Calculated properties

Zr2Ti3Si4 (P21/c), (30-2) surface / r²SCAN / surface energy: 2.22 J/m2
beta′-RuTa / r²SCAN / volume: 15.7 Å³/atom; vs expt.: volume 15.79 Å³/atom (diffraction)
Bi3O2Se3 (I4/mmm), neutral bismuth-site vacancy (VBi) / r²SCAN+rVV10 (remark: unsure) / change of the net moment by a vacancy: 0.00 μB
Zr8Cr8Ag7NaS32 (Fmm2) / HSE / calculated band gap: 1.49 eV
AlCd2CuS4 (I-4) / r²SCAN / density: 4.27 g/cm³ / energy above competing phases: 7 meV/atom / cohesive energy: 3.56 eV/atom
hexagonal Pd2Ge / r²SCAN / shear modulus: 44 GPa / Young's modulus: 122 GPa
Ba5PbMo4O18 (C2) / HSE / calculated least direct gap: 4.19 eV / calculated band gap with spin-orbit coupling: 4.09 eV / density: 6.15 g/cm³ / energy above competing phases: 74 meV/atom
IrBaO3 (C2/c) / r²SCAN / net magnetic moment: 0.20 μB/atom; vs expt.: IrBaO3 (C2/m): net moment 0.006 μB/atom (a weak ferromagnet's, saturated only at 20 T, at 5 K)
Cd2TeSe (P-4m2) / the study of doping limits (r²SCAN+rVV10, against HSE06's band edges) / n-type doping limit below the conduction-band bottom: -0.65 eV / p-type doping limit above the valence-band top: -0.18 eV / lower doping limit: -0.65 eV
Ti2WO6 (P-31m), (11-1) surface / r²SCAN+U+rVV10 / surface energy: 1.34 J/m2
SnSb2Te4 (R-3m) / rev-vdW-DF2 / formation energy: -0.17 eV/atom; vs expt.: formation enthalpy -140.4 kJ/mol (298 K, EMF)
SnSi2O6 (C2/c) / r²SCAN / formation energy: -2.59 eV/atom
Ti5Fe7O18 (P1) / r²SCAN+U / volume: 10.5 Å³/atom
TiFe7 (Im-3m) / r²SCAN / formation energy: -0.06 eV/atom
Zn3Hf2 (Cmcm) / r²SCAN / bulk modulus: 122 GPa
TlNaTe (P4/nmm) / r²SCAN+rVV10 / formation energy: -0.69 eV/atom
Y4AsSe3(001) surface (I4/mmm) / RPBE (remark: on the Y2AsSe side of (001), next to Y) / energy of H2O's fragments side by side in RPBE: -1.00 eV
Sr2HfS4 (Pbca) / r²SCAN / bulk modulus: 62 GPa
YNi3Ge2 (P6/mmm) / r²SCAN / density: 7.72 g/cm³ / energy above competing phases: 89 meV/atom / cohesive energy: 4.84 eV/atom / states at Fermi level: 0.66 per eV per atom
SnHf4N3 (P63/mmc) / r²SCAN / formation energy: -1.48 eV/atom
Hf11N12(2-30) surface (P-1) / r²SCAN (remark: on (2−30), O next to Hf, H to Hf and N) / barrier to splitting adsorbed H2O in r2SCAN: 0.06 eV / transition-state energy for splitting H2O in r2SCAN: -0.854 eV
Al2Hf5C3 (R-3m), temperature: 1600 / PET-MAD / difference between the largest and the smallest expansion along the cell's axes, from 300 K to 1600 K, in dynamics under a universal potential: 3.0 10⁻⁶/K
MoIr3 (Pm-3m), (221) surface / r²SCAN / surface energy: 2.87 J/m2
Cr2Ru (Fd-3m), (111) surface / r²SCAN / surface energy: 3.10 J/m2
In24AgAs7Se24 (P1) / r²SCAN+rVV10 / formation energy: -0.53 eV/atom
Rh3Sm2Ge(01-12) surface (R-3m) / RPBE / adsorption energy of whole N2 in RPBE: -0.87 eV
Ga4CdAs4S (R3m) / r²SCAN / shear modulus: 40 GPa / Young's modulus: 100 GPa
Ni4CoLa (Cmmm) / r²SCAN / net magnetic moment: 0.53 μB/atom
scheelite-type MoEuO4 / r²SCANh / formation energy: -2.73 eV/atom
SnPd5Si(101) surface (P4/mmm) / r²SCAN / work function: 4.48 eV
HfGeTe4 (Cmc21) / vdW-DF-cx / density: 7.40 g/cm³ / energy above competing phases: -5 meV/atom; vs expt.: density 7.35 g/cm³ (orthorhombic, 113 K, X-ray density)
Mn3InN (Pm-3m), (111) surface / GGA-PBEsol / work function: 4.78 eV